Simulation summary

## Ru5Ge (#10)
PET-OMat-S (machine-learned potential) results
V/N: 14.1 Å³ per atom

## Y2Sc2AlN5 (#160)
r²SCAN results
V/N: 12.0 Å³ per atom

## RbKMgO2 (#107)
MACE-MPA-0 (machine-learned potential) results
V/N: 23.9 Å³ per atom

## Ag2GeS2Te (#44)
r²SCAN results
V/N: 25.3 Å³ per atom

## Mg3In2O6 (#160)
r²SCAN results
V/N: 12.7 Å³ per atom

## Y2CuSn (#123)
GAM results
remark: doubtful: it relaxed to a cell whose proportions differ from the given one's by over 8%
V/N: 24.6 Å³ per atom

## Ta3RhPt2 (P4/mmm)
WC results
V/N: 15.8 Å³ per atom

## Bi2Te3 (#12)
r2SCAN+D3(BJ) results
V/N: 34.7 Å³ per atom
experiment: Bi2Te3 (R-3m): volume 33.95 Å³/atom (diffraction)

## CaPdGa2Si (I4mm)
GGA-PBEsol results
V/N: 18.2 Å³ per atom

## NiZnGa (Imma)
PET-OMat-S (machine-learned potential) results
V/N: 15.3 Å³ per atom

## PbCd3Se3Te (#25), -1.5% isotropic strain within the (010) plane
optPBE-vdW results
V/N: 34.0 Å³ per atom

## ScBi2SbS6 (P1)
GGA-PBEsol results
V/N: 25.4 Å³ per atom

## TiIrRhCu (#47)
vdW-DF-C09 results
V/N: 13.4 Å³ per atom

## MgZnSn2As4 (#82)
HSE results
V/N: 26.6 Å³ per atom

## SiC (#136)
GGA-PBEsol results
V/N: 10.8 Å³ per atom
experiment: SiC (24-layer polytype, R3m): volume 10.37 Å³/atom (diffraction)

## Ti2CuAl5 (#65)
GGA-PBEsol results
V/N: 14.8 Å³ per atom